Simulation summary

RPBE predicts that Al₂PAs (space group R3m) (+1.5% axial strain in the [112̄0] direction) has a calculated E_gap of 1.41 eV.
HSE06@PBE gives InGa₂BN₄ (space group Cm) a calculated E_gap of 2.30 eV.
HSEsol predicts that Cr2F5 (space group C2/c) has a calculated E_gap of 2.07 eV.
LDA gives Si2CGe (space group P-4m2) (-3% uniaxial strain along [100]) a calculated E_gap of 0.00 eV.
PBE predicts that Hg₃Zn₅Se₈ (space group Pm) ((001) biaxial strain, ε = +2%) has a calculated E_gap of 0.00 eV.
HSEsol predicts that Ca₂SbTaO₆ (space group I4/m) has a calculated E_gap of 2.57 eV.
PW91 gives Ba₂SbNbSe₆ (space group P3̄m1) a calculated E_gap of 0.00 eV.
GLLB-SC gives a sheet of LiBiBr4 (+1% biaxial strain in its plane) a calculated E_gap of 4.32 eV.
HSE06@PBE gives Sn₂ZrHfO₆ (space group Pmm2) a calculated E_gap of 2.20 eV.
HSE06+D3(BJ) gives La₂S₂Se (space group P3̄m1) a calculated E_gap of 2.41 eV.
vdW-DF-cx gives Mg₂CdZn₃O₆ (space group Cm) (-1.5% axial strain in the [001] direction) a calculated E_gap of 1.21 eV.
In the lab, GaSe (R3m) shows a band gap of 2.1 eV (Photoluminescence). HSE06@PBE predicts that gamma-GaSe has a calculated E_gap of 1.69 eV.